DFT results

zinc-blende GaP (F-43m), (110) surface, 5.8 Å film / rSCAN / conduction band minimum below the vacuum level: 5.0 eV [lab value: electron affinity = 3.74 eV ((110) face, photoemission ionisation energy less the band gap)]